Simulation summary

With mTASK, we obtain for the O$_3$TiZn(010) surface (space group Cmc2$_1$, no. 36) (film 20.5 angstroms in thickness) an ionization potential of 5.92 eV.
Calculations on a thin film exposing the (111) face of IrRh$_3$ (approx. thickness 11 Å, Co instead of the outermost Ir) with DFT-r2SCAN (remark: doubtful) yield a work function of 4.97 eV.
With DFT (LDA), we obtain for neutral interstitial titanium (Ti$_{\mathrm{i}}$) in AsC$_2$PTi$_4$ (space group P-6m2, no. 187) (supercell size: 32 atoms) a density of states within about 0.4 eV of the Fermi level of 0.450 states/eV per atom.
Calculations on the hexagonal OZr(10-11) surface (film 7.8 angstroms in thickness) with DFT-r2SCAN yield a density of states within about 0.2 eV of the Fermi level of 0.294 states/eV per atom.
Calculations on lead on the vanadium site (Pb$_{\mathrm{V}}$) in 1T-Se$_2$V (doped with 25% lead) with rVV10+SOC yield a density of states within about 0.4 eV of the Fermi level of 0.651 states/eV per atom, a net spin moment of the cell of 3.477 μB, a largest spin moment on one atom of 1.279 μB and a largest orbital moment on one atom, in size of 0.012 μB.
With DFT-r2SCAN, we obtain for a neutral gold vacancy (V$_{\mathrm{Au}}$) (12-fold site) in AgAu$_7$Sb$_2$Sn$_2$ (space group C2/m, no. 12) (supercell size: 24 atoms) a density of states within about 0.4 eV of the Fermi level of 0.394 states/eV per atom.
With PET-OMAD-S (machine-learned potential), we obtain for MoW$_6$ (space group C2/m, no. 12) an energy of formation of 0.00 eV per atom.
With DFT-PBEsol, we obtain for the (110) surface of Ca2AuGa (space group Amm2) (9.1 Å film) a surface energy of 0.76 J/m².
With DFT-r2SCAN, we obtain for GaLiSSe (space group I2$_1$2$_1$2$_1$, no. 24) an onset of strong absorption (10 per μm) of 3.767 eV, a reflectance at 589 nm of 17.63 %, a refractive index at 589 nm of 2.447, an extinction coefficient at 589 nm of 0.000, a refractive index at 193 nm of 2.412 and an extinction coefficient at 193 nm of 1.634.
Calculations on Ni$_{13}$V$_2$ (space group P-1, no. 2) with DFT-PBEsol yield an energy of formation of -0.14 eV per atom.
With r²SCAN+D3(BJ), we obtain for arsenic on the selenium site (As$_{\mathrm{Se}}$) (site 3 of 3) in PdSe$_6$Ta$_2$ (space group C2/m, no. 12) (sublattice concentration 1/30) a lattice constant a of 12.52 Å, a lattice constant b of 3.379 Å, a lattice constant c of 10.50 Å, a mean distance from the doped site to its 3 nearest neighbours of 2.628 Å and a change in volume per atom of -0.107 %.
Calculations on the (100) surface of MgAg2TiSe4 (space group I-4) (8.9 Å film) with HISS yield an electron affinity of 4.53 eV.
Calculations on a thin film exposing the (10-10) face of Fe$_2$Ge (approx. thickness 11 Å, Co instead of the outermost Fe) with HSE12s yield a density of states within about 0.2 eV of the Fermi level of 0.210 states/eV per atom, a spin polarisation near the Fermi level of 6.17 % and a largest spin moment on one atom of 3.293 μB.
Calculations on the Cl$_4$CuLi$_3$(11-20) surface (space group R3m, no. 160) (film 9.5 angstroms in thickness) with DFT-r2SCAN yield an ionization potential of 5.14 eV.
With DFT-HSE06, we obtain for fluorine on the oxygen site (F$_{\mathrm{O}}$) (site 2 of 3) in O$_4$S$_3$Y$_4$ (space group Amm2, no. 38) (sublattice concentration 1/12) (remark: doubtful: a hybrid seldom loses a moment, so this one has probably kept a false state from its start) a computed widest gap near the Fermi level of 1.784 eV, a computed gap between filled and empty levels of 0.000 eV, a net spin moment of the cell of 0.000 μB and a largest spin moment on one atom of 0.000 μB.
With mBEEF, we obtain for chromium on the molybdenum site (Cr$_{\mathrm{Mo}}$) (site 1 of 2) in Mo$_2$N$_6$V$_3$Zr (space group P3m1, no. 156) (doped with 16.7% chromium) a density of states within about 0.4 eV of the Fermi level of 0.532 states/eV per atom.
Calculations on Mo$_5$NbTa$_4$ (space group P4/mmm, no. 123) with MACE-MPA-0 (machine-learned potential) (remark: without LO-TO splitting) yield a top optical phonon of 240 cm⁻¹.
With MACE-MPA-0 (machine-learned potential), we obtain for Sn3TeSe3 (space group P21/m) a lowest optical phonon at the zone centre (negative if imaginary) of 27.75 cm⁻¹.
With DFT-HSE06, we obtain for As$_2$Ba$_4$O (space group I4mm, no. 107) a computed smallest direct gap of 1.298 eV.
With HSEsol, we obtain for the Be$_2$MgP$_2$(11-20) surface (space group P-3m1, no. 164) (film 7.3 angstroms in thickness) a computed smallest direct gap of 2.051 eV.
Calculations on the CoY$_3$(001) surface (space group Pnma, no. 62) (film 6.2 angstroms in thickness) with DFT-PBEsol yield a surface energy of 1.15 J/m².
With DFT (LDA), we obtain for the MgTe$_2$(010) surface (space group Pnnm, no. 58) (film 17.6 angstroms in thickness) an electron affinity of 4.37 eV.
With PET-MAD-S 1.6 (machine-learned potential), we obtain for Ag$_2$Bi$_2$LiSc (space group C2/m, no. 12) a volume of 22.4 Å³ per atom.
Calculations on bcc Fe (space group Im-3m, no. 229) with DFT-PBEsol yield a volume of 10.8 Å³ per atom. In the lab, it shows a volume of 11.64 Å³/atom (10 K, diffraction).
Calculations on germanium on the indium site (Ge$_{\mathrm{In}}$) (site 4 of 4) in CdIn$_4$P$_4$S (space group R3m, no. 160) (sublattice concentration 1/16) with MS1 (remark: doubtful: it includes the strain energy of another functional's geometry) yield a substitution energy of 1.30 eV.
With DFT-PBEsol, we obtain for silver on the copper site (Ag$_{\mathrm{Cu}}$) in Al$_4$CuTi (space group I4/mmm, no. 139) (sublattice concentration 1/4) a density of states within about 0.4 eV of the Fermi level of 0.817 states/eV per atom.
With DFT-r2SCAN, we obtain for the Fe$_2$KSe$_3$(110) surface (space group Cmcm, no. 63) (film 6.9 angstroms in thickness) (remark: doubtful: it includes the strain energy of another functional's geometry) a surface energy of 0.13 J/m².
Calculations on manganese on the titanium site (Mn$_{\mathrm{Ti}}$) in α-O$_3$Ti$_2$ (sublattice concentration 1/16) with HSE12s (remark: doubtful: the run may have ended in a false, metastable or unconverged electronic or spin state) yield a net spin moment of the cell of 3 μB.
Calculations on the MnP-type GePt(110) surface (space group Pnma, no. 62) (film 9.4 angstroms in thickness) with DFT-r2SCAN yield a density of states within about 0.2 eV of the Fermi level of 0.405 states/eV per atom.
With DFT-PBEsol, we obtain for the BrN$_3$Pb(010) surface (space group Pnma, no. 62) (film 6.3 angstroms in thickness) a computed band gap of 2.15 eV.
With DFT-PBEsol, we obtain for silver at the nickel position (Ag_Ni) in hexagonal Tb2NiAs2 (space group P63/mmc, hexagonal) (1 out of 6) a substitution energy of 0.96 eV.
With DFT-HSE06, we obtain for the CMg$_2$Rh$_6$(111) surface (space group Fm-3m, no. 225) (film 13.6 angstroms in thickness) a computed band gap of 0.00 eV.